DFT results

| Formula | Space group | measured | Method | Remark | Result |
|---|---|---|---|---|---|
| Cs2PdBr2Cl3 | Immm | - | HSEsol | - | calculated min. direct gap 0.71 eV; density ρ 3.82 g cm⁻³; energy relative to competing phases 14 meV atom⁻¹ |
| K2NiPdF6 | C2/m | - | r2SCAN+U | the magnetic order is undecided | total magnetic moment per atom 0.1 μB per atom |
| HgAuSBr | Pbcm | - | r2SCAN+rVV10 | - | density ρ 7.46 g cm⁻³; energy relative to competing phases 56 meV atom⁻¹; cohesive energy (E_coh) 2.53 eV atom⁻¹ |
| Ni2ZrSn | Fm-3m | - | the RPA on formation and cohesion (on PBEsol's orbitals) | from hcp Zr and white Sn | energy of formation from the elements within the RPA -0.55 eV atom⁻¹ |
| Lu13Ni5 | Immm | - | r2SCAN | - | total magnetic moment per atom 0.1 μB per atom |
| Ba(N3)Cl | P21/m | - | G0W0@r2SCAN | - | calculated minimum direct gap minus fundamental gap from G0W0, excluding exciton binding 0.16 eV |
| Sr2SBr2 | P63mc | - | r2SCAN | - | total magnetic moment per atom 0.0 μB per atom |
| Ba2BiF | C2/c | - | r2SCAN | - | density ρ 5.86 g cm⁻³; energy relative to competing phases 83 meV atom⁻¹; cohesive energy (E_coh) 4.05 eV atom⁻¹ |
| KAg2LaTe4 | Cc | - | r2SCAN+rVV10 | - | V/N 30 Å³ per atom |
| CoMnO3 | R3c | - | r2SCAN+U | - | density ρ 5.62 g cm⁻³; energy relative to competing phases 76 meV atom⁻¹ |
| CuAl4As3S2 | I-4m2 | - | r2SCAN+rVV10 | - | V/N 21 Å³ per atom |
| beryllium silicon nitride | P21/c | BeSiN2 (Pna21): volume = 8.36 Å³/atom (diffraction) | r2SCAN | - | V/N 9 Å³ per atom |